Computed values

tetragonal Al3Pd2Ru [P4/mmm] / r2SCAN meta-GGA / a 3.071 Å / lattice parameter c 8.794 Å / mass density 7.905 g/cm³ / mean NN distance 2.588 Å / average distance from Ru to its 8 nearest neighbors 2.568 Å
Al5C3N [P63mc], -1% biaxial strain in the (0001) plane / DFT (PBEsol) / static dielectric constant ε0 14.8
rhombohedral Sn2Ag2AuSb [R-3m] / DFT (PBEsol) (remark: without LO-TO splitting) / highest phonon wavenumber at q = 0 (without LO–TO splitting) 158 1/cm
hexagonal Al3MnTiHf2 [P6mm], uniaxial strain ∥ [11-20]: +1% / r2SCAN meta-GGA (remark: doubtful) / atomic volume 17.4 Å3/atom
trigonal TiWC2 [P31m] / HSE06 hybrid DFT / calculated bandgap 0.00 eV
TiGeTe [P4/nmm], on the lattice of HfGeTe / PBEsol+SOC / density of states within about 0.2 eV of the Fermi energy 0.436 states/eV per atom
monoclinic HgNa2Te2 [P2_1/m], in the unit cell of In2HgTe2 / SG4 / density of states within about 0.2 eV of the Fermi energy 0.588 states/eV per atom
Au2AsPO8 [C2], +2.4% uniaxial strain along [010] / PBEsol+D3(BJ) / calculated bandgap 1.77 eV
rhombohedral SnSrSc2O6 [R3] / rigid-ion Morse (force field) / atomic volume 12.9 Å3/atom
CsIO3 [R3m] / SCAN+rVV10 / atomic volume 19.5 Å3/atom [lab value: volume 20.37 Å³/atom (296 K, diffraction)]
trigonal Ga5InAs6 [P31m], uniaxial strain ∥ [11-20]: -3% / r2SCAN meta-GGA (remark: without LO-TO splitting) / highest phonon wavenumber at q = 0 (without LO–TO splitting) 278 1/cm
monoclinic BiCd2Ag3O6 [C2/m] / LAK (remark: doubtful: so small a gap may close between the k-points) / calculated bandgap 0.06 eV
orthorhombic LuYO3 [Pnma], under biaxial strain of +4.5% in the (001) plane, other dimensions fixed / HISS / calculated bandgap 6.40 eV
trigonal Al3In3Sb2As4 [P3m1], biaxially strained by -2% in the (11-20) plane / DFT (PBEsol) (remark: without LO-TO splitting) / highest phonon wavenumber at q = 0 (without LO–TO splitting) 373 1/cm
orthorhombic Cu2InSb [Pmmm] / SevenNet-l3i5 (machine-learned potential) (remark: doubtful: it relaxed to a cell whose proportions differ from the given one's by over 8%; without LO-TO splitting) / highest phonon wavenumber at q = 0 (without LO–TO splitting) 181 1/cm
PdPtS4Cl4 [P-1] / DFT-LDA / alloy formation enthalpy from the C2/m parent compounds PtS2Cl2 and PdS2Cl2 -0.319 meV/atom